r2SCAN+rVV10 run on Ta2NiS6 [P-31m] finished: density ρ = 5.78 g/cm³, energy relative to the most stable decomposition products = 56 meV atom⁻¹, cohesive energy = 5.38 eV/atom
r²SCAN run on K3Na3Be4Zn2P6 [C2/m], (021) surface finished: surface energy = 0.69 J m-2
HSE06 run on ScGa2RhO6 [P2_1/m] finished: calculated bandgap = 3.40 eV
HSE06 run on Pd3TeO6 [Ia-3] finished: calculated bandgap = 0.58 eV
r²SCAN run on Hf3GaC2 [P6_3/mmc] finished: degree of elongation of the equilibrium particle shape = 1, flatness of the Wulff construction = 1.09, percentage of total facet area from the dominant form in the equilibrium morphology = 41 %, Wulff-averaged surface energy = 2.44 J m-2, E_f of a 5 nm nanoparticle = -0.653 eV/atom, sphericity of the Wulff shape = 0.94
vdW-DF-cx run on CsAlSi3P4 [P21/m] finished: E_f = -0.37 eV/atom
HSE06 run on alpha-chromium(III) phosphate finished: calculated minimum vertical gap between the valence and conduction bands = 4.49 eV
r2SCAN+rVV10, against HSE06's band edges run on Li2BaHfS4 [I-42m], P_S center finished: acceptor charge transition level referenced to the VBM = 1.59 eV, depth of the deepest CTL from the closest band edge = 1.59 eV, acceptor-related emission peak energy = 1.70 eV, defect capture barrier E_b (classical) = 1.32 eV
r2SCAN+rVV10 run on Cs2RbIn2AlSe6 [C2] finished: percentage of total facet area from the dominant form in the equilibrium morphology = 64 %
r2SCAN+rVV10 run on tin disulfide [P-3c1] finished: E_f = -0.51 eV/atom; vs expt.: SnS2 (P-3m1): formation enthalpy -153.5 kJ/mol (298 K)
r²SCAN run on RbMgP [P4/nmm] finished: modulus of elasticity in shear = 20 GPa, E = 48 GPa
r²SCAN run on Ca6Zr7Tc(BO3)14 [R-3] finished: E = 147 GPa
r²SCAN run on Ti3C2Bi [P63/mmc], (0001) surface finished: workfunction = 4.79 eV
r²SCAN run on TiCuSi [P-62m] finished: density ρ = 5.65 g/cm³, energy relative to the most stable decomposition products = 25 meV atom⁻¹, cohesive energy = 4.96 eV/atom, density of states at the Fermi level = 0.26 per eV per atom
r²SCAN run on LaCoGe2(131) [Cmcm] (remark: on (131), nearest to Co) finished: E_a(NH3* dissociation, r2SCAN) = 0.74 eV, energy of the NH3 dissociation transition state with the r2SCAN functional = -0.1 eV, r²SCAN co-adsorption energy of adjacent NH3 fragments = -1.26 eV
HSE06 run on Ag3RhS3 [R-3c] finished: calculated bandgap = 1.45 eV
DD-r2SCANH with spin-orbit coupling run on polar orthorhombic zirconium dioxide finished: DD-r²SCANH direct–fundamental gap difference E_g,dir − E_g = 0.15 eV
r2SCAN+rVV10 run on KWO3(10-11) [P6_3/mmc] finished: surface energy = 1.22 J m-2
r²SCAN run on YNiGe [Imm2] finished: bulk modulus = 91 GPa
r²SCAN run on TaFeCo(121) [Imma] finished: workfunction = 4.44 eV
r2SCAN+rVV10 run on Th2HfO6 [Immm] finished: modulus of elasticity in shear = 89 GPa, E = 236 GPa
HSE06 run on SrLaAlGeN4 [I-4] finished: calculated bandgap = 3.89 eV
HSE06 run on LaYI3Br3 [R3] finished: net magnetic moment μ = 0.00 μB per atom
r²SCAN run on Y5Ni2Au3Pb5 [Imm2] finished: calculated bandgap = 0.00 eV
r2SCAN+rVV10 run on UO2(SO4) [P-1] finished: V/N = 14.3 Å³/atom; vs expt.: UO2(SO4) (P21/c): volume 15.08 Å³/atom (diffraction)
r²SCAN run on Zr4Mn3Fe3Si2 [P-6m2] finished: density ρ = 6.92 g/cm³, energy relative to the most stable decomposition products = 64 meV atom⁻¹, cohesive energy = 5.06 eV/atom, density of states at the Fermi level = 0.47 per eV per atom
r²SCAN run on Li4SrO [P4/nmm] finished: E_f = -0.97 eV/atom
r2SCAN+rVV10 run on RbLa2InGeTe2 [P6_3/mmc] finished: net magnetic moment μ = 0.00 μB per atom
rev-vdW-DF2 run on Ga3O4F [C2/m] finished: calculated minimum vertical gap between the valence and conduction bands = 2.38 eV
r²SCAN run on Ca8Sb5O2I [I422] finished: modulus of elasticity in shear = 23 GPa, E = 56 GPa
r²SCAN run on Co5Si3 [P6_3/mcm] finished: maximum magnetic moment on an individual atom = 1.06 μ_B, saturation magnetisation μ_0M_s = 0.63 T, absolute value of the spin polarization at E_F = 53 %, energetic preference for ferromagnetism over the lowest-lying alternative ordering = 31 meV per magnetic atom
r²SCAN run on CuHgPS4 [Pna2_1] finished: E_f = -0.31 eV/atom